Simulation summary

NbMo3Co4Si4 (Cm) was studied in r²SCAN, where its atomic volume equals 12 Å³/atom.

Within r2SCAN+rVV10, GeO$_4$RbY (Pnma, no. 62) (no spin) is found to have an atomic volume of 16 Å³/atom.

LaN (F$\bar{4}$3m, no. 216) was studied in r²SCAN, where its atomic volume equals 22 Å³/atom. When LaN (Fm-3m) is measured, the volume is 18.30 Å³/atom (diffraction).

Within r2SCAN+rVV10, B$_2$O$_7$Si$_2$ (Pnn2, no. 34) is found to have an atomic volume of 12 Å³/atom.

BaIrSr (F$\bar{4}$3m, no. 216) was studied in r2SCAN+rVV10, where its atomic volume equals 32 Å³/atom.

Within r²SCAN, V3S (I-42m) is found to have an atomic volume of 12 Å³/atom. As measured, V3S (I-42m) has a volume of 12.86 Å³/atom (diffraction).

Within r²SCAN, Ba$_2$O$_6$TeTi (R3, no. 146) is found to have an atomic volume of 15 Å³/atom.

Within r²SCAN, HfNi$_6$W (P6$_3$/mmc, no. 194) is found to have an atomic volume of 12 Å³/atom.

Mg4Be7SiTe12 (P1) was studied in HSEsol, where its atomic volume equals 26 Å³/atom.

BiHo$_3$S$_6$ (Ia$\bar{3}$, no. 206) was studied in r²SCAN, where its atomic volume equals 26 Å³/atom.

Hf$_8$N$_{12}$ScTi (C2/m, no. 12) was studied in r²SCAN, where its atomic volume equals 12 Å³/atom.

C$_4$CaHf$_7$N$_4$ (R3m, no. 160) was studied in DFT-LDA, where its atomic volume equals 12 Å³/atom.

As$_2$Ca$_3$ (Fddd, no. 70) (no spin) was studied in r²SCAN, where its atomic volume equals 34 Å³/atom.

Within r²SCAN, Au$_3$N$_2$Ta$_6$ (P6$_3$/mcm, no. 193) is found to have an atomic volume of 15 Å³/atom.

Within r2SCAN+rVV10, Hf$_2$N$_2$S (P$\bar{3}$m1, no. 164) is found to have an atomic volume of 14 Å³/atom.

Within r²SCAN, B$_4$Ba$_2$O$_{11}$Sc$_2$ (C2/c, no. 15) is found to have an atomic volume of 12 Å³/atom. In experiments on it, the volume is 12.30 Å³/atom (diffraction).